First-principles data

With rev-vdW-DF2, we obtain for MgZnSSe in R3m an energy of formation of -1.11 eV/atom.

With DFT (PBE), we obtain for zinc-blende indium bismuthide an energy of formation of 0.01 eV/atom.

With DFT (r2SCAN), we obtain for SiO2 (silica) in Ima2, orthorhombic (remark: doubtful: it includes the strain energy of another functional's geometry) an energy of formation of -3.04 eV/atom. In the lab, SiO2 (P3121) shows a formation enthalpy of -910.9 kJ/mol (298 K, Kubaschewski thermochemical tables).

With revTPSS, we obtain for Bi2TaNbO8 in Pm, monoclinic (remark: doubtful: it includes the strain energy of another functional's geometry) an energy of formation of -1.93 eV/atom.

With r2SCAN+D3(BJ), we obtain for InGa5Te6 in Cm, monoclinic an energy of formation of -0.41 eV/atom.

Calculations on BaSrZr2O6 in Amm2, orthorhombic with DFT (r2SCAN) (remark: doubtful: it includes the strain energy of another functional's geometry) yield an energy of formation of -3.61 eV/atom.

Calculations on YbZrWO6 in P4mm, tetragonal with DFT (PBE) (remark: doubtful: it includes the strain energy of another functional's geometry) yield an energy of formation of -2.77 eV/atom.

Calculations on ZrN (zirconium nitride) in F-43m, cubic with DFT (PBEsol) yield an energy of formation of -1.56 eV/atom. Experiment gives ZrN (Fm-3m) a formation enthalpy of -1.89 eV/atom (298 K).

With DFT (PBEsol), we obtain for Cs2O (caesium oxide) in Pnma, orthorhombic an energy of formation of -1.01 eV/atom. In the lab, Cs2O (hexagonal, R-3m) shows a formation enthalpy of -346 kJ/mol (298 K).

Calculations on MnZnGe in P21/m, monoclinic with DFT (PBE) yield an energy of formation of 0.10 eV/atom.

Calculations on In4GeO8 in C2/m with revPBE+D3 yield an energy of formation of -1.51 eV/atom.

Calculations on GaBNP in P-6m2 with PBE+D3 yield an energy of formation of -0.11 eV/atom.

With DFT (PBEsol), we obtain for LiAgCl2 in R-3m, rhombohedral an energy of formation of -1.12 eV/atom.

Calculations on Sr2HfTiO6 in Pmm2, orthorhombic with DFT (PBEsol) yield an energy of formation of -3.29 eV/atom.

With DFT (PBEsol), we obtain for CdZn2O3 in P63mc, hexagonal an energy of formation of -1.28 eV/atom.

With RPBE, we obtain for NiAg in R-3m, rhombohedral (remark: doubtful: it includes the strain energy of another functional's geometry) an energy of formation of 0.33 eV/atom.

With DFT (PBEsol), we obtain for InF3 (indium fluoride) in Fm-3m, cubic an energy of formation of -2.01 eV/atom. Experiment gives InF3 (R-3c) a formation enthalpy of -1189.9 kJ/mol (298 K).

Calculations on In2PBi in P3m1, trigonal with DFT (PBE) yield an energy of formation of -0.03 eV/atom.

With DFT (PBEsol), we obtain for In2Ga2AlP5 in R3m an energy of formation of -0.33 eV/atom.

With MACE-MPA-0 (machine-learned potential), we obtain for TaAl5 in P6322, hexagonal an energy of formation of -0.20 eV/atom.

Calculations on Sn2GeSiTe8 in Pmmm, orthorhombic with DFT (PBE) yield an energy of formation of 0.19 eV/atom.

Calculations on hexagonal zinc telluride in P63mc, hexagonal with DFT (PBE) yield an energy of formation of -0.46 eV/atom. Experimentally, ZnTe (cubic, F-43m) has a formation enthalpy of -120 kJ/mol.

With revPBE, we obtain for NaS (sodium disulfide) in Pm-3m, cubic (remark: doubtful: it includes the strain energy of another functional's geometry) an energy of formation of -0.40 eV/atom. Experiment gives Na2S2 (P-62m) a formation enthalpy of -397 kJ/mol, or -1.029 eV/atom (298 K).

Calculations on MnFePt2 in Pmmm with DFT (r2SCAN) (remark: doubtful: it includes the strain energy of another functional's geometry) yield an energy of formation of -0.52 eV/atom.